Simulation summary

compound & space group & case & method & remark & result & experiment \\
\hline
Pd$_3$V$_2$ & I4/mmm & - & MEAM (force field) & - & C44 102.8 GPa; Voigt-Reuss-Hill Poisson ratio ν$_{VRH}$ 0.372; longitudinal wave speed c$_L$ in a polycrystal 5.518 km/s; isotropic aggregate V$_S$ 2.492 km/s; Θ$_D$ (elastic) 343.5 K & - \\
Ga2Al4P3Sb3 & P-4m2 & -2.4% biaxial strain in the (001) plane & PBEsol+D3(BJ) & - & calculated direct band gap 0.445 eV & - \\
TiRh2Al5 & Cm & - & HSE06 & - & density of states within about 0.2 eV of the Fermi energy 0.368 states/eV per atom & - \\
C$_4$MoZr$_4$ & I4/m & - & GGA-PBEsol & - & C33 434.8 GPa; C44 114.5 GPa; Voigt-Reuss-Hill Poisson ratio ν$_{VRH}$ 0.223; longitudinal wave speed c$_L$ in a polycrystal 7.578 km/s; isotropic aggregate V$_S$ 4.527 km/s; Θ$_D$ (elastic) 628.9 K & - \\
B$_2$CrGaO$_6$ & R-3 & uniaxially strained by +2.25% along [0001] & GGA-PBEsol & - & maximum local spin moment 2.811 Bohr magnetons; magnetocrystalline anisotropy K per atom (K > 0 for an easy axis) -0.010 meV per atom; K$_u$ -0.181 MJ/m³; orbital magnetic moment of the most magnetic element -0.031 Bohr magnetons; elastic strain energy 2.731 meV per atom; σ (uniaxial, tension positive) 4.758 GPa & - \\
CdCu$_2$In$_2$Se$_5$ & Cm & (001) plane strained biaxially by +0.8% & HSE06 & - & average volume per atom 25.8 A^3/atom & - \\
Ta3Mn7FeAl & P3m1 & - & SOGGA & - & magnetization M 0.12 μ_B/atom & - \\
PtS$_6$Zr$_2$ & P-31m & (0001) plane strained biaxially by +2% & LDA & - & strong optical absorption onset E$_{onset}$ at 10 μm⁻¹ 1.494 eV; R at 589 nm 37.96 %; optical constant n at 589 nm 3.122; extinction coefficient at 589 nm 1.771; optical constant n at 193 nm 1.922; extinction coefficient at 193 nm 1.650 & - \\
Al$_2$GeO$_2$ & I4/mmm & - & MACE-MPA-0 (machine-learned potential) & - & average volume per atom 14.2 A^3/atom & - \\
BrI$_6$Li & R-3m & - & r²SCAN & - & electron band mass 0.18 mₑ & - \\
NiAs-type MgTe & P63/mmc & +2% uniaxial strain along [11-20], other dimensions held & GGA-PBEsol & - & hole effective mass (harmonic mean over directions) 0.280 mₑ; elastic strain energy 2.476 meV per atom; σ (uniaxial, tension positive) 1.526 GPa & - \\
μ-Co$_7$Mo$_6$ & - & pressurized to 3 GPa & GGA-PBEsol & - & dilatation ΔV/V -1.004 % & - \\
ZrMo2SnS8 & P2/m & at 4 GPa & r²SCAN+rVV10 & - & lattice parameter a 5.925 Å; unit cell dimension b 3.427 Å; c 11.12 Å; density 4.841 g/cm3; mean nearest-neighbour (NN) spacing 2.472 Å; mean distance between the sulfur site and the 3 closest atoms 2.479 Å & - \\
MgPbSe$_2$ & Pmmn & +3% [010]/[100] shear strain & r²SCAN+rVV10 & - & mean nearest-neighbour (NN) spacing 2.679 Å; minimum first-shell coordination distance d$_{min}$ of Mg 2.566 Å; longest Mg–neighbour distance in the first coordination sphere 2.591 Å & - \\
Ta2IrAl5 & C2/m & - & HSE06 & - & Θ$_D$ (elastic) 346.0 K & - \\
tetramanganese nitride & Pm-3m & (110) plane strained biaxially by +3% & LDA & - & average volume per atom 10.1 A^3/atom & unstrained Mn4N (Pm-3m): volume = 11.57 Å³/atom (diffraction) \\
F$_6$MoP & R-3 & - & MACE-MPA-0 (machine-learned potential) & doubtful: it relaxed to a cell whose proportions differ from the given one's by over 8%; without LO-TO splitting & highest phonon wavenumber at q = 0 (without LO–TO splitting) 514 cm^-1 & - \\
Ag2Cu4Pd3Sn3 & P3m1 & - & r²SCAN & - & calculated E$_{gap}$ 0.00 eV & - \\
FeNi$_2$V & P4/mmm & - & LDA (VWN) & doubtful & magnetization M 0.21 μ_B/atom & - \\
TaWGe2Si2 & C2/m & at 2.5 GPa & GGA-PBEsol & - & average volume per atom 14.5 A^3/atom & - \\
krypton & Fm-3m & - & PET-OMat-S+D3(BJ) (machine-learned potential) & - & average volume per atom 51.9 A^3/atom & - \\
vanadium monosulfide & Fm-3m & - & vdW-DF-cx & not the ground state & density of states within about 0.2 eV of the Fermi energy 1.694 states/eV per atom; average electron speed at the Fermi level 1.566 10⁵ m/s; spin polarisation in the vicinity of the Fermi level 86.66 %; maximum local spin moment 2.451 Bohr magnetons & - \\
C$_{10}$H$_4$N$_2$S$_2$ & P2$_1$/c & - & r²SCAN+rVV10 & - & hole effective mass (harmonic mean over directions) 2.653 mₑ & - \\
CrF$_6$Ni & R-3 & - & HSE06 & - & lattice parameter a 5.072 Å; c 13.21 Å; density 3.804 g/cm3; mean nearest-neighbour (NN) spacing 1.840 Å; minimum first-shell coordination distance d$_{min}$ of F 1.817 Å; longest F–neighbour distance in the first coordination sphere 2.005 Å & - \\
Ge$_{12}$Pb$_3$Si & R3m & - & SCAN & - & density of states within about 0.4 eV of the Fermi energy 0.111 states/eV per atom & - \\
AgAuCl$_6$ & P312 & biaxially strained by +2.25% in the (0001) plane, cell otherwise fixed & GGA-PBEsol & - & elastic strain energy 4.032 meV per atom; direction-averaged in-plane stress σ$_{ip}$ (positive for tension) 1.374 GPa & - \\
Sn2TiSe6 & P-31m & - & PBEsol+DMFT & - & maximum dynamically screened moment of a d shell in the paramagnetic state 0.076 Bohr magnetons; largest instantaneous d-electron local moment 1.413 Bohr magnetons; quasiparticle mass renormalisation 1.058 & - \\
AuCu$_4$Sr & P-6m2 & - & GGA-PBEsol & - & calculated E$_{gap}$ 0.00 eV & - \\
Cu3In2Sb & Amm2 & - & LDA & doubtful: it includes the strain energy of another functional's geometry & E$_{form}$ 0.17 eV per atom & - \\
C$_4$H$_7$BrINTe$_2$ & Cc & uniaxially strained by +2% along [001] & HSE06 & doubtful & electron band mass 4.74 mₑ & - \\
ordered Cs$_{0.5}$Rb$_{1.5}$PdH$_4$ & P-4 & pressurized to 2 GPa & LDA & - & average volume per atom 17.9 A^3/atom & - \\
InNi$_2$ & Cmcm & uniaxially strained by +3% along [100] & MS2 & - & density of states within about 0.2 eV of the Fermi energy 0.763 states/eV per atom & - \\